Calculated properties

Formula; Space group; Case; Theory; Remark; Calculated band gap [eV]; experiment
SnGe2SiO8; Pmmm; -; r²SCAN; -; 1.84; -
monoclinic CdZn5S3Se3; No. 8; +3% (100) biaxial strain, out-of-plane dimension fixed; PW91; -; 1.34; -
monoclinic CdMnTe2; No. 8; +3% [100] uniaxial strain, lateral dimensions fixed; GGA-PBEsol; -; 0.96; unstrained CdMnTe2 (alloy, F-43m): band gap 2.1 eV (293 K, optical absorption edge)
zinc oxide; -; -; GGA-PBE; -; 0.81; band gap 3.37 eV (300 K)
tetragonal Ba2TiPbO6; No. 123; external pressure of 2.5 GPa; GGA-PBE; doubtful; 0.17; -
monoclinic VWS4; No. 14; external pressure of 5 GPa; r²SCAN; -; 0.00; -
orthorhombic RuW2NbO8; No. 65; uniaxial [001] strain of +1.5%; GGA-PBEsol; -; 0.00; -
monoclinic W4S7Se; No. 6; -; DFT-LDA; -; 0.72; -
In2GaAl2As5; R3m; -; GGA-PBEsol; -; 0.17; -
GaSc3O6; R3; -; GW (G0W0@PBE); -; 6.46; -
V2S3Se; -; 2D sheet, in-plane εxx = εyy = +4%; HSEsol; doubtful: the run may have ended in a false, metastable or unconverged electronic or spin state; 0.69; -
orthorhombic CoWP; No. 62; uniaxial [010] strain of +1%; GGA-PBEsol; -; 0.00; -
Janus SnSSe; P3m1; -; HSE06@PBE; -; 1.28; SnSSe (alloy, P-3m1): band gap 1.59 eV (nanostructure, diffuse reflectance)
Ba2BiTaSe6; Fm-3m; -; HSE06@PBE; -; 1.38; -
MnGa2PbO6; R-3; at 3 GPa; HSE; -; 1.67; -
rhombohedral ScGaAl2Se6; No. 146; -; HSE; -; 1.58; -
monoclinic InGa3O6; No. 8; +4.5% (010) biaxial strain, out-of-plane dimension fixed; GGA-PBE; -; 1.09; (In0.25Ga0.75)2O3 (alloy): band gap 4.55 eV (PLD film)
trigonal MgZnO2; No. 156; uniaxial [0001] strain of -2%; r²SCAN; -; 2.28; Mg0.5Zn0.5O (alloy): band gap 4.5 eV (film)
monoclinic FePt3B4; No. 6; -; optB88-vdW; -; 0.00; -
orthorhombic Mg2ZnHgSTe3; No. 25; +1% (001) biaxial strain, out-of-plane dimension fixed; r²SCAN; -; 1.01; -
rhombohedral magnesium bromide; No. 166; -; HSE06@PBE; -; 5.58; MgBr2 (P-3m1): band gap 8.2 eV
monoclinic TiVCo2Si2; No. 11; +1% isotropic strain within the (001) plane; DFT-LDA; -; 0.00; -
monoclinic W2Mo2S7Se; No. 6; -; HSE06@PBE; -; 1.34; -
rhombohedral Ge2SSe; No. 166; -; optB88-vdW; -; 0.19; Ge2SSe (alloy, Pnma): band gap 1.28 eV (optical absorption)
PbCdSe2; R-3m; +3% biaxial strain in the (0001) plane; DFT-LDA; -; 0.16; -
orthorhombic Al4PAs2Sb; No. 25; -; GW (G0W0@PBE); -; 1.34; -
cubic hafnium silicate; No. 216; +2% isotropic strain within the (001) plane; GW (G0W0@LDA); -; 7.21; unstrained HfSiO4 (amorphous): band gap 6.0 eV
Sr3HfTi2O9; P4/mmm; -; GGA-PBEsol; -; 1.77; -
hexagonal InTaC2; No. 186; -; SCAN; -; 0.75; -
cubic Fe7Co; No. 229; -2% isotropic strain within the (001) plane; GGA-PBEsol; -; 0.00; -
orthorhombic WMo3Te8; No. 25; -; PBE0@PBE; -; 1.79; -
orthorhombic HfTiW2Mo2; No. 44; +1% isotropic strain within the (001) plane; TPSS; -; 0.00; -